Simulation summary

L12 FeNi3 (Pm-3m) by HSEsol -> lattice constant a 3.514 Å [observed: a = 3.552 Å (ordered Cu3Au type)]
L12 Pd3Sn by PET-OMat (a learned potential that was trained on PBE), at its own relaxed structure and not DFT's -> energy of formation -0.5 eV per atom
EuGeKS4 (No. 4) by RPBE -> spin moment of Eu 6.42 μB
sodium iridate (No. 12) by r2SCAN+D3 -> lattice constant a 5.450 Å, lattice constant b 9.417 Å, lattice constant c 5.500 Å, cell angle β 109.65 degrees [observed: a = 5.43, b = 9.4, c = 5.61 Å (single crystal, single-crystal XRD, on the paper's own axes)]
Co3Al2Si3O12 (Ia-3d) by DFT-PBE -> elastic constant C33 267 GPa, elastic constant C44 76.5 GPa, elastic constant C66 76.5 GPa
pyrite ferrous disulfide by MS2 -> longitudinal speed of sound 8.13 km/s, transverse speed of sound 5.32 km/s, Debye temperature 728 K [observed: longitudinal speed of sound 7.9 km/s (pyrite), transverse speed of sound 5.45 km/s (pyrite), Debye temperature 630 K (representative value)]
CeRu2Si2 (I4/mmm) by hybrid DFT (HSE06) (remark: in its own antiferromagnetic order) -> net moment 0.0 μB per atom
C14 Laves phase NbFe2 (P63/mmc) by revPBE+D3 -> net moment 0.1 μB per atom
zirconium tin carbide MAX phase by revPBE+D3 -> elastic constant C33 255 GPa, elastic constant C44 107 GPa, elastic constant C66 91.5 GPa
marcasite-type osmium diphosphide by OFR2 -> volume 15 Å³ per atom [observed: volume 14.45 Å³/atom (120 K, diffraction)]
cerium tetraboride (No. 127) by DFT (LDA) -> energy of formation -0.6 eV per atom
caesium tetrachlorocuprate (No. 62) by r2SCAN0 -> bulk modulus 14 GPa [observed: bulk modulus 15 GPa]